Computed values

1. FeRh (iron rhodium) in R-3m: r2SCAN G 102 GPa, elastic modulus 265 GPa [experiment: FeRh (Pm-3m): Young's modulus 170 GPa (measured Young's modulus)]
2. MgIrF6 in R-3: r2SCAN G 29 GPa, elastic modulus 66 GPa
3. Ca2PdGe3 in P6/mmm: r2SCAN G 42 GPa, elastic modulus 105 GPa
4. Ca2CuGe2 in C2/m: r2SCAN G 44 GPa, elastic modulus 107 GPa
5. La4Ni2InB6 in R-3m: PBEsol G 72 GPa, elastic modulus 171 GPa
6. Nd3As2Se in Immm: r2SCAN G 50 GPa, elastic modulus 123 GPa
7. Ti2ZnGe3 in Amm2: PBEsol G 79 GPa, elastic modulus 194 GPa
8. MoAlGe in P3212: r2SCAN G 121 GPa, elastic modulus 295 GPa
9. AgPSe in Pnma: r2SCAN+rVV10 G 11 GPa, elastic modulus 30 GPa
10. DyRuB2 in Pnma: r2SCAN G 116 GPa, elastic modulus 291 GPa
11. DyRh2Si2 in P4/nmm: r2SCAN G 59 GPa, elastic modulus 159 GPa
12. Ba9Ge4O in I4/m: r2SCAN G 15 GPa, elastic modulus 39 GPa
13. SrGeSe2 in Pmc21: r2SCAN+rVV10 G 27 GPa, elastic modulus 68 GPa
14. Nb3Mo3SnGe in R3: r2SCAN G 107 GPa, elastic modulus 274 GPa
15. Sr2NiSi in R3m: PBEsol G 10 GPa, elastic modulus 27 GPa
16. YMoO3 in Pnma: r2SCAN G 72 GPa, elastic modulus 191 GPa